First-principles data

With DFT-r2SCAN, we obtain for Cr$_2$MoFe$_6$Si$_3$ (#71) a calculated band gap of 0.0 eV.
Calculations on Mg2Zn3O5 (R3m) with rigid-ion Morse (force field) yield a bulk modulus K of 138 GPa.
With DFT-r2SCAN, we obtain for wurtzite InP (-0.75% [1$\bar{1}$00] uniaxial strain) a lattice parameter along the a axis of 4.148 Å, a c of 6.851 Å, a density of 4.720 g cm⁻³, a ⟨d$_{NN}$⟩ of 2.548 Å, a smallest first-neighbour distance of indium of 2.548 Å and a longest In–neighbour distance in the first coordination sphere of 2.562 Å. As measured, InP (P63mc) has a = 4.142, c = 6.801 Å (nanostructure, X-ray diffraction). As measured, unstrained InP (cubic, F-43m) has a density of 4.79 g/cm³.
Calculations on AuRhS$_2$ (#166) with evGW@r²SCAN yield a calculated lowest direct band-gap energy E$_{dir}$ of 1.955 eV.
Calculations on Cs$_3$RbAuI$_2$Cl (#6) with DFT-PBEsol yield a lowest zone-center optical phonon frequency (negative if imaginary) of 21.16 cm⁻¹, a mean electronic dielectric constant ε$_∞$ of 3.044 and a polarization-averaged long-wavelength refractive index of 1.745.
With DFT-PBEsol, we obtain for BaMg$_2$Sb$_2$ (#139) an atomic volume of 30 Å^3/atom. In experiments on BaMg2Sb2 (P-3m1), the volume is 31.92 Å³/atom (diffraction).
With HISS, we obtain for Ti$_2$ZrC$_3$ (#71) (lattice parameters set to Ti$_2$VC$_3$ values) a density of states within about 0.2 eV of the Fermi energy of 0.086 states/eV per atom.
With DFT-PBEsol, we obtain for CsInH4 (F-43m) a static k value of 6.
Calculations on SrRhSb (#194) with PBEsol+SOC yield a calculated band gap of 0.0 eV.
With DFT-PBEsol, we obtain for zinc blende GaN (#216) ((110) biaxial strain, ε = -1.2%) a calculated lowest direct band-gap energy E$_{dir}$ of 1.778 eV. In the lab, unstrained GaN (zincblende, F-43m) shows a band gap of 3.3 eV (direct).
Calculations on CsAgTe (#187) with DFT-HSE06 yield a calculated lowest direct band-gap energy E$_{dir}$ of 1.438 eV.
With DFT-r2SCAN, we obtain for MnCo$_4$InGa$_2$ (#47) (remark: doubtful) a calculated band gap of 0.0 eV.
With PET-MAD-S 1.6 (machine-learned potential), we obtain for CaZn5S4Te2 (P3m1) (remark: without LO-TO splitting) a highest Γ-point phonon frequency of 334 cm⁻¹.
With DFT-PBEsol, we obtain for HfNbPd4 (Pmmm) (on the lattice of TaNbPd4) a ρ(300 K) of 15 μΩ-cm.
Calculations on BaGeF$_4$ (#38) with r²SCAN+rVV10 yield a calculated band gap of 4.0 eV.
With HSE06+D3, we obtain for ScInCl4Br2 (C2) a highest phonon frequency at q = 0 for the cell used in the calculation of 314.9 cm⁻¹ and an E$_{mix}$ (ref. ScCl$_2$Br and InCl$_2$Br, both C2/m) of 8.742 meV/atom.